When Y₂CuGa (Fm3̄m) is calculated with PET-OMAD-S (machine-learned potential), the average volume per atom is 21.2 A^3/atom.
When ScTeBr (C2/m) is calculated with BEEF-vdW, the average volume per atom is 38.3 A^3/atom.
When RbHS (P21/m) (+0.75% biaxial strain in the (010) plane) is calculated with r2SCAN+D3(BJ)-ATM, the average volume per atom is 26.1 A^3/atom.
We ran r2SCAN meta-GGA on Li₄AuI₂Cl (P2/m) and found that its average volume per atom is 22.6 A^3/atom.
We ran r2SCAN meta-GGA on CdHg5S4Te2 (P3m1) (+3% uniaxial strain along [11-20]) and found that its average volume per atom is 29.1 A^3/atom.
When Y3TaO7 (C2221) is calculated with r2SCAN meta-GGA, the average volume per atom is 13.3 A^3/atom. As measured, it has a volume of 13.17 Å³/atom (diffraction).
When rock-salt silver(I) chloride is calculated with GFN1-xTB (tight binding), the average volume per atom is 21.7 A^3/atom. In the lab, it shows a volume of 21.33 Å³/atom (diffraction).
When Rb₂ThAu₂Te₄ (C2/m) is calculated with PET-MAD-S 1.6 (machine-learned potential), the average volume per atom is 36.9 A^3/atom.
When Ca₂ScAg₃ (P4/mmm) is calculated with HSE12s, the average volume per atom is 24.2 A^3/atom.
We ran r2SCAN+rVV10 on SnS (tin(II) sulfide) (Cmc2₁) (-3% isotropic strain within the (001) plane) and found that its average volume per atom is 24.2 A^3/atom. Measurements on unstrained SnS (Pnma) find a volume of 24.54 Å³/atom (diffraction).
When CdGe2SiP4 (Fmm2) is calculated with DFT (PBEsol), the average volume per atom is 19.8 A^3/atom.
We ran r2SCAN meta-GGA on NaTaO2 (P63/mmc) and found that its average volume per atom is 10.8 A^3/atom.